When scandium aluminum oxide (ScAlO₃) [No. 148] is calculated with TM, the cell volume per atom is 10.1 A^3/atom. Measurements on ScAlO3 (Pnma) find a volume of 9.30 Å³/atom (293 K, diffraction). We ran HSE on Zn4SSe3 [Cm] (-1% biaxial strain in the (001) plane) and found that its theoretical E_g^dir is 2.578 eV.